r2SCAN+rVV10 run on LiYSe₂ [R3m, rhombohedral] finished: calculated Kane energy at the minimum direct band gap = 0.00 eV
HSE06 hybrid DFT run on CaAu₂Cl₄ [I4/mcm, tetragonal] finished: electronic contribution to the dielectric constant = 3.65, lowest zone-center optical phonon frequency = 28 cm⁻¹, maximum zone-center phonon frequency with LO-TO splitting = 351 cm⁻¹
DFT (PBEsol) run on MgPtSn [F-43m] finished: theoretical density = 9.07 g/cm^3, D(EF) = 0.43 per eV per atom
an optimally tuned hybrid with spin-orbit coupling run on anti-Ruddlesden-Popper Ca₄Sb₂O [I4/mmm, tetragonal] finished: calculated electronic band gap = 1.72 eV
HSE06+D3 run on Hg₃HfCl₆ [P1̄, triclinic] finished: volume per atom = 26.2 Å^3/atom
HSE06 hybrid DFT run on Cu₂Al₃TaS₈ [R3̄m, rhombohedral] finished: calculated Eg (direct) = 0.77 eV, bandgap calculated with spin–orbit coupling (SOC) = 0.77 eV
r2SCAN meta-GGA run on Ba4PtS3 [P4/mmm] finished: theoretical density = 5.28 g/cm^3, E_hull (compound itself excluded from the hull) = 38 meV per atom, crystal binding energy relative to isolated atoms = 4.84 eV atom⁻¹
r2SCAN+rVV10 run on Cs2ScBrF4 [P4/mmm] finished: calculated electronic band gap = 3.55 eV
optB86b-vdW run on monoclinic GeAs [C2/m, monoclinic] finished: volume per atom = 23.4 Å^3/atom
r2SCAN, of the electrons alone, at long wavelengths run on YB₃O₆ [P6̄m2, hexagonal] finished: refractive index (RI) = 1.493, optical birefringence = 0.019
r2SCAN+rVV10 run on Ag₂LuScO₄ [R3̄m, rhombohedral] finished: total magnetic moment per atom = 0.00 μB per atom
a learned potential, which relaxed it where DFT didn't run on Ti₂MoB₂ [Cmmm, orthorhombic] finished: MLIP-relaxed volume = 11.45 Å^3/atom, energy of formation from structural optimisation using only a machine-learning force field = -0.626 eV atom⁻¹, MLIP E_hull (MLIP-relaxed structure) = 52 meV per atom
linear response in PBEsol run on Sr₂AgAu [Amm2, orthorhombic] finished: dimensionless e-ph coupling constant = 0.22
r2SCAN, of the electrons alone, at long wavelengths run on NaAlV₂O₇ [P2₁/c, monoclinic] finished: refractive index (RI) = 1.819, optical birefringence = 0.078
HSE06 hybrid DFT run on stephanite (Ag₅SbS₄) finished: calculated Eg (direct) = 1.60 eV, bandgap calculated with spin–orbit coupling (SOC) = 1.53 eV, theoretical density = 5.96 g/cm^3, E_hull (compound itself excluded from the hull) = 14 meV per atom; vs lab value: band gap 1.6 eV (stephanite), band gap 1.62 eV (stephanite, powder, diffuse reflectance spectroscopy), density 6.25 g/cm³ (stephanite, specific gravity)
HSE06 hybrid DFT run on Li4MgSeS2 [R3m] finished: formation energy per atom = -1.44 eV atom⁻¹